According to PBEsol, Mg$_{2}$NiCu$_{3}$ (R$\bar{3}$m) (keeping the Mg$_{2}$IrCu$_{3}$ lattice) (remark: doubtful: two programs disagree under PBEsol) has a ρλ along the c-axis of 26.32 10⁻¹⁶ Ω m².
At the r2SCAN level, AgSc$_{3}$As$_{2}$Se$_{2}$ (P$\bar{4}$m2) shows an effective mass of electrons of 1.43 m0.
According to SCAN+rVV10, MgZnO$_{2}$ (P4/mmm) (uniaxial strain ε = -0.5% along [110]) has an E$_{strained}$ − E$_{unstrained}$ of 0.199 meV per atom and a uniaxial stress (+ tensile, − compressive) of -1.281 GPa.
At the PBEsol level, SrAl4O7 (C2/c) (+2% uniaxial strain along [010], other dimensions held) shows a lowest zone-center optical phonon frequency (negative if imaginary) of 98.64 cm^-1, an orientationally averaged electronic relative permittivity ε$_{r}$,∞ of 2.837 and a n$_{∞}$ (orientational average) of 1.684. In experiments on unstrained SrAl4O7 (C2/c), the refractive index is 1.64 (at 589 nm, greatest principal value).
According to MACE-MPA-0+D3(BJ) (machine-learned potential), H$_{4}$SnNCl$_{3}$ (R3) (at 4.5 GPa) (remark: without LO-TO splitting) has a highest-frequency Γ mode without LO–TO splitting of 3294 cm^-1.
According to r²SCAN+D3(BJ), Bi4Se3STe2 (Pm) has an average nearest-neighbor distance around Se (CN = 3) of 2.865 Å and an average nearest-neighbor distance around S (CN = 3) of 2.755 Å.
At the PET-OMat-S (machine-learned potential) level, Ag2HfSeTe2 (Cmc21) shows a formation energy of -0.48 eV per atom.
According to r2SCAN, HfZrNb$_{2}$Ge$_{2}$ (I4mm) has a lowest zone-center optical phonon frequency (negative if imaginary) of 102.9 cm^-1.
According to PBEsol, Zn2AlPN4 (I-4) has a bulk modulus of 200 GPa.
At the PBEsol level, SrPb$_{5}$Te$_{6}$ (C2/m) (at 4.5 GPa) (remark: without LO-TO splitting) shows a highest-frequency Γ mode without LO–TO splitting of 149 cm^-1.
At the PBEsol level, H2CdO2 (Cm) (+2% biaxial strain in the (001) plane) (remark: without LO-TO splitting) shows a highest-frequency Γ mode without LO–TO splitting of 3640 cm^-1. Experiment gives unstrained H2CdO2 (P-3m1) a highest zone-centre phonon of 3607 cm⁻¹ (powder, infrared absorption).
According to PET-OMat-S (machine-learned potential), HfTiSi (P4/nmm) has a mean atomic volume of 17.3 Å^3/atom.
According to r2SCAN, moganite (silica) (C2/c) ((010)-plane biaxial strain: +1%) (remark: without LO-TO splitting) has a highest-frequency Γ mode without LO–TO splitting of 1203 cm^-1. As measured, unstrained SiO2 (P42/mnm) has a highest zone-centre phonon of 966.2 cm⁻¹ (Raman).
At the r2SCAN level, Zr$_{2}$RhP (Amm2) shows a near-Fermi-level density of states (DOS, window half-width ≈ 0.2 eV) of 0.702 states/eV per atom, a mean Fermi speed of 3.586 10⁵ m/s, a free-carrier plasma energy averaged over all directions of 3.885 eV and a direction-averaged resistivity scaling figure of merit (ρ$_{0λ}$) of 13.10 10⁻¹⁶ Ω m².
At the PBEsol level, Cu$_{2}$InAlSe$_{4}$ (I$\bar{4}$2m) shows a lowest zone-center optical phonon frequency (negative if imaginary) of 54.56 cm^-1.
At the PBEsol level, CsClF6 (R-3) (-0.8% biaxial strain in the (0001) plane) shows an orientationally averaged electronic relative permittivity ε$_{r}$,∞ of 2.453, a n$_{∞}$ (orientational average) of 1.566 and a Δn (n$_{e}$ − n$_{o}$) of 0.018.